First-principles data

At the DFT (PBEsol) level, Sn2CdTe3 (P-3m1) shows a mean atomic volume of 30.0 Å3/atom.
At the PET-OMat-S (machine-learned potential) level, Ce2Ru3Pt3B4 (P6/mmm) (+0.75% uniaxial strain along [0001]) shows a mean atomic volume of 13.9 Å3/atom.
According to optB88-vdW, BiCoO$_{2}$S (Pmm2) has a mean atomic volume of 15.2 Å3/atom.
At the DFT (PBE) level, Ba$_{2}$OBr$_{2}$ (Cmmm) shows a mean atomic volume of 31.4 Å3/atom.
At the DFT (PBE) level, ScCuS2 (P3m1) (at 6 GPa) shows a mean atomic volume of 17.3 Å3/atom. Measurements on ScCuS2 (P3m1) at ambient pressure find a volume of 18.40 Å³/atom (diffraction).
According to DFT (PBE), Sr$_{2}$OCl$_{2}$ (Cmmm) has a mean atomic volume of 24.6 Å3/atom.
At the DFT (PBE) level, LuNiC$_{2}$ (Amm2) shows a mean atomic volume of 11.6 Å3/atom.
According to bond-order (force field), Cd$_{6}$Se$_{5}$Te (R3) (+1% strain applied along the [0001] axis) has a mean atomic volume of 28.6 Å3/atom.
According to PET-MAD-S 1.6 (machine-learned potential), TaNbRu$_{6}$ (P4/mmm) has a mean atomic volume of 14.6 Å3/atom.
At the optB88-vdW level, LiAgTaNbO6 (C2) shows a mean atomic volume of 13.2 Å3/atom.
According to PET-OMat-S (machine-learned potential), CuCrHfSe4 (P2/m) (-2% uniaxial strain along [001]) has a mean atomic volume of 20.6 Å3/atom.
At the PET-MAD-S 1.6 (machine-learned potential) level, ScAl$_{3}$O$_{6}$ (P$\bar{3}$m1) (biaxial ε$_{∥}$ = -3%, (0001) plane) shows a mean atomic volume of 9.3 Å3/atom.
According to DFT-LDA, SnPbSeTe (P4/mmm) (-1.5% strain applied along the [001] axis) has a mean atomic volume of 28.7 Å3/atom.
According to DFT (PBEsol), alpha-quartz-type carbon dioxide has a mean atomic volume of 7.2 Å3/atom. Experiment gives CO2 (Pa-3) a volume of 14.82 Å³/atom (150 K, diffraction).
According to DFT (PBE), Ge2Si (Fm-3m) has a mean atomic volume of 20.1 Å3/atom.
At the PW91 level, Pb$_{2}$SSe (R$\bar{3}$m) (biaxial ε$_{∥}$ = +1%, (0001) plane) shows a mean atomic volume of 28.6 Å3/atom.
At the rev-vdW-DF2 level, MgSn$_{3}$O$_{4}$ (P4mm) (at 0.5 GPa) shows a mean atomic volume of 17.5 Å3/atom.
At the GFN1-xTB (tight binding) level, W$_{3}$MoS$_{4}$Se$_{4}$ (Pmm2) (at 2 GPa) shows a mean atomic volume of 17.4 Å3/atom.
According to r2SCAN meta-GGA, cubic calcium titanate (Pm$\bar{3}$m) (starting from the Pm-3m structure) has a mean atomic volume of 11.5 Å3/atom. Experimentally, CaTiO3 (Pnma) has a volume of 11.18 Å³/atom (298 K, diffraction).
According to DFT (PBEsol), MgAl$_{2}$CGe (P3m1) has a mean atomic volume of 15.4 Å3/atom.
At the DFT (PBE) level, LiFeAs$_{2}$O$_{7}$ (C2) shows a mean atomic volume of 12.2 Å3/atom.
According to DFT-LDA, ZrPtSe$_{4}$ (C2/m) has a mean atomic volume of 21.7 Å3/atom.
At the SevenNet-l3i5 (machine-learned potential) level, Ga2Al3As3Sb2 (R3m) (+2% biaxial strain in the (11-20) plane) shows a mean atomic volume of 27.0 Å3/atom.
At the rigid-ion Morse (force field) level, CoZn$_{3}$O$_{4}$ (Pm) shows a mean atomic volume of 11.7 Å3/atom.